Calculations on CoCu₇ (I4/mmm) with PBEsol yield an a-axis lattice constant of 5.021 Å and a c of 7.105 Å.
With r2SCAN, we obtain for Cu substituting for Ni (Cu_Ni) (9-fold site) in Mg₃TiNi₄ (P4/mmm) (1/16 substitution) an a-axis lattice constant of 2.990 Å, a c of 12.38 Å, a mean dopant–neighbour distance over the 9 closest atoms of 2.655 Å and a change in average atomic volume of 0.493 %.
With r2SCAN, we obtain for Mn₃GeSn₂ (P6/mmm) an a-axis lattice constant of 5.200 Å and a c of 4.622 Å.
Calculations on FeCoAl2 (Pmma) with r2SCAN yield an a-axis lattice constant of 4.037 Å, a unit-cell parameter b of 2.813 Å and a c of 8.051 Å.
Calculations on S substituting for As (S_As) in ordered In₀.₇₅Al₀.₂₅As (I-42m) (1/16 substitution) with r2SCAN yield an a-axis lattice constant of 6.016 Å, a c of 11.95 Å, a mean dopant–neighbour distance over the 4 closest atoms of 2.613 Å and a change in average atomic volume of 0.438 %.
With r2SCAN, we obtain for As substituting for Bi (12-fold site) in Ba5Bi2O2 (P4/mmm) (1 in 8) an a-axis lattice constant of 5.377 Å, a c of 10.65 Å, a mean dopant–neighbour distance over the 12 closest atoms of 3.897 Å and a change in average atomic volume of -0.871 %.
With HSE06, we obtain for a sheet of scandium bromide (ScBr₃) an a-axis lattice constant of 6.778 Å and a vertical distance between the top and bottom atoms of 3.053 Å.
With r2SCAN, we obtain for N substituting for O (site 2 of 7) in Li2Ti6O13 (C2/m) (7.69% N) an a-axis lattice constant of 15.30 Å, a unit-cell parameter b of 3.796 Å, a c of 9.221 Å, a mean dopant–neighbour distance over the 4 closest atoms of 2.084 Å and a change in average atomic volume of 1.235 %.
With HSE06, we obtain for Ca2LaNbO6 (C2/m) an a-axis lattice constant of 9.943 Å, a unit-cell parameter b of 5.894 Å, a c of 5.785 Å, a ρ of 4.763 g cm⁻³, an average nearest-neighbour interatomic distance of 2.097 Å and an average distance d_avg from Ca to the 5 nearest atoms of 2.390 Å.
With HSE06, we obtain for As substituting for Se in BaAl2S2Se2 (Cccm) (6.25% As) an a-axis lattice constant of 6.093 Å, a unit-cell parameter b of 11.29 Å, a c of 11.26 Å, a mean dopant–neighbour distance over the 2 closest atoms of 2.460 Å and a change in average atomic volume of 0.117 %.
Calculations on Cu substituting for Ge in Cr3Ge (Pm-3n) (1 in 8) with r2SCAN yield an a-axis lattice constant of 4.539 Å, a mean dopant–neighbour distance over the 12 closest atoms of 2.517 Å and a change in average atomic volume of -0.478 %.
With r2SCAN, we obtain for Fe₄Co₃Ni₉ (P-4m2) an a-axis lattice constant of 3.534 Å and a c of 13.93 Å.
Calculations on Na₁₀SrSn₁₂ (I-43m) with r2SCAN yield an a-axis lattice constant of 11.26 Å. In experiments on Na10SrSn12 (I-43m), a = 11.218 Å (293 K, diffraction).
Calculations on vanadium substituting for Ta in TiTaSn₄ (I4/mcm) (1/4 substitution) with r2SCAN yield an a-axis lattice constant of 6.898 Å, a c of 11.24 Å, a mean dopant–neighbour distance over the 10 closest atoms of 2.852 Å and a change in average atomic volume of -1.228 %.
Calculations on In₅Ga₂P₃As₄ (Cm) with r2SCAN yield an a-axis lattice constant of 7.218 Å, a unit-cell parameter b of 4.167 Å and a c of 24.03 Å.
Calculations on delafossite LaCuO₂ (R-3m) with PBEsol yield an a-axis lattice constant of 3.819 Å, a c of 16.81 Å, a ρ of 5.502 g cm⁻³, an average nearest-neighbour interatomic distance of 1.952 Å and a ⟨dNN⟩ for O of 1.795 Å. When it is measured, a = 3.83, c = 17.1 Å (diffraction).
Calculations on Bi substituting for Mn (Bi_Mn) in K₂MnH₆ (Fm-3m) (1/4 substitution) with r2SCAN yield an a-axis lattice constant of 8.238 Å, a mean dopant–neighbour distance over the 6 closest atoms of 2.029 Å and a change in average atomic volume of 3.701 %.
With r2SCAN, we obtain for Nb substituting for Hf in K2HfTeO6 (Fm-3m) (1 in 4) an a-axis lattice constant of 8.028 Å, a mean dopant–neighbour distance over the 6 closest atoms of 2.001 Å and a change in average atomic volume of 0.748 %.
Calculations on Cd substituting for Sb in Hf2Ti2BiSb (I4mm) (1 in 5) with r2SCAN yield an a-axis lattice constant of 3.972 Å, a c of 15.75 Å, a mean dopant–neighbour distance over the 9 closest atoms of 2.857 Å and a change in average atomic volume of -0.051 %.
Calculations on Ga substituting for Co (Ga_Co) (next to 6 Co, 2 Ni and 4 Pd) in Co₃PdNi₄ (Pmm2) (1/12 substitution) with r2SCAN yield an a-axis lattice constant of 2.529 Å, a unit-cell parameter b of 3.501 Å, a c of 10.23 Å, a mean dopant–neighbour distance over the 12 closest atoms of 2.594 Å and a change in average atomic volume of 0.916 %.
With r2SCAN, we obtain for TaAu₅ (C2/m) an a-axis lattice constant of 12.31 Å, a unit-cell parameter b of 2.868 Å, a c of 6.207 Å, a ρ of 18.29 g cm⁻³, an average nearest-neighbour interatomic distance of 2.842 Å and a β (conventional cell) of 105.0 °.
With HSE06, we obtain for barium thioaluminate (BaAl₂S₄) (P4/nbm) an a-axis lattice constant of 7.812 Å and a c of 5.913 Å.
Calculations on Na substituting for Sb (Na_Sb) in SnSb₂Te₄ (R-3m) (1/8 substitution) with r2SCAN+rVV10 yield an a-axis lattice constant of 4.311 Å, a c of 41.58 Å, a mean dopant–neighbour distance over the 6 closest atoms of 3.130 Å and a change in average atomic volume of -2.171 %.
With PBEsol, we obtain for S substituting for P (S_P) in YCo₂SiP (I4mm) (1/5 substitution) an a-axis lattice constant of 3.804 Å, a c of 9.477 Å, a mean dopant–neighbour distance over the 5 closest atoms of 2.260 Å and a change in average atomic volume of 0.206 %.